{"compound": "CdGeO3 ilmenite", "method": "hybrid DFT (HSE06)", "theoretical E_g [eV]": 3.38}
{"compound": "Na3LuI6", "space_group": "C2", "method": "hybrid DFT (HSE06)", "theoretical E_g [eV]": 4.43}
{"compound": "SbSBr", "space_group": "Pnma", "method": "hybrid DFT (HSE06)", "theoretical E_g [eV]": 2.41, "experiment": "band gap = 2.22 eV (SbSI type)"}
{"compound": "BaCaSnS4", "space_group": "I-4", "method": "vdW-DF-cx", "theoretical E_g [eV]": 2.47}
{"compound": "KSnCl3", "space_group": "R-3", "method": "r²SCAN+rVV10", "theoretical E_g [eV]": 3.82}
{"compound": "rock-salt RbI", "space_group": "Fm-3m", "method": "hybrid DFT (HSE06)", "theoretical E_g [eV]": 4.93, "experiment": "band gap = 6.2 eV (at an uncertain temperature)"}
{"compound": "Li5Cu2Ge2", "space_group": "P-3m1", "method": "DFT (PBE)", "theoretical E_g [eV]": 0.00}
{"compound": "Cd(NH3)I", "space_group": "R-3m", "method": "HSE06+D3", "theoretical E_g [eV]": 1.82}
{"compound": "BiTaO4", "space_group": "C2/c", "method": "DFT (r2SCAN)", "theoretical E_g [eV]": 3.49, "experiment": "BiTaO4 (phase not stated): band gap = 2.6 eV"}
{"compound": "Ge2BrCl7", "space_group": "Pm", "method": "hybrid DFT (HSE06)", "theoretical E_g [eV]": 4.35}
{"compound": "CsBa2SnS4Cl", "space_group": "I4/mcm", "method": "DD-r²SCANH with spin-orbit coupling", "theoretical E_g [eV]": 4.25, "experiment": "CsBa2SnS4Cl (α, monoclinic): band gap = 2.6 eV"}
{"compound": "hexagonal BaTiS3", "space_group": "P63/mmc", "method": "hybrid DFT (HSE06)", "theoretical E_g [eV]": 0.18, "experiment": "band gap = 0.27 eV (lowest infrared absorption edge)"}
{"compound": "Pd2InSb", "space_group": "Fm-3m", "method": "hybrid DFT (HSE06)", "theoretical E_g [eV]": 0.00}
{"compound": "Ba3Ni4P4H2", "space_group": "P4/mmm", "method": "DFT (r2SCAN)", "theoretical E_g [eV]": 0.00}
{"compound": "Ba2Cu2ZrS5", "space_group": "C2/m", "method": "hybrid DFT (HSE06)", "theoretical E_g [eV]": 0.90}
{"compound": "GaAl2AsSe3", "space_group": "Cm", "method": "hybrid DFT (HSE06)", "theoretical E_g [eV]": 1.73}